First-principles data

Sr2CaPbS4 (P2/m) by mBEEF → volume 27 Å³ per atom
In4Ga3AlP8 (P-4m2) by PBEsol → volume 23 Å³ per atom
TaSiC₂ (R3m) by r²SCAN → volume 12 Å³ per atom
half-Heusler LiZnP by LDA → volume 15 Å³ per atom; vs experiment: volume 16.08 Å³/atom (diffraction)
rhombohedral Al₄C₃ by PET-OMAD-S (machine-learned potential) → volume 11 Å³ per atom; vs experiment: volume 11.42 Å³/atom (diffraction)
CsMg4Sb3 (P4/mmm) by r²SCAN → volume 32 Å³ per atom
MgHgGe2As3P (P1) by LDA → volume 24 Å³ per atom
BaSO₄ (I4₁/amd) by PET-OMAD-S (machine-learned potential) → volume 16 Å³ per atom; vs experiment: BaSO4 (Pnma): volume 14.46 Å³/atom (diffraction)
ReAlSn (I4mm) by SCAN → volume 16 Å³ per atom
B2 CoFe (Pm3̄m), ε_biax = +1.2% in the (110) plane by MEAM (force field) → volume 12 Å³ per atom; vs experiment: unstrained CoFe (Pm-3m): volume 11.66 Å³/atom (diffraction)
LiTaOsGe (F4̄3m) by PBEsol → volume 14 Å³ per atom
NaLiCdO₂ (P3m1), ε_biax = +1.5% in the (112̄0) plane by r²SCAN+D4 → volume 12 Å³ per atom
Se (R3̄) by PET-OMat-S+D3(BJ) (machine-learned potential) → volume 26 Å³ per atom; vs experiment: volume 27.51 Å³/atom (diffraction)
C11b Ti₂Pd, uniaxial strain ε = -2.25% along [100] by r²SCAN+SOC → volume 16 Å³ per atom; vs experiment: unstrained Ti2Pd (I4/mmm): volume 16.00 Å³/atom (diffraction)
Cd₃ZnS₄ (P4̄3m), pressurized to 6 GPa by PET-OMat-S (machine-learned potential) → volume 22 Å³ per atom
ZnC₄H₄Se₄ (C2) by PBEsol → volume 18 Å³ per atom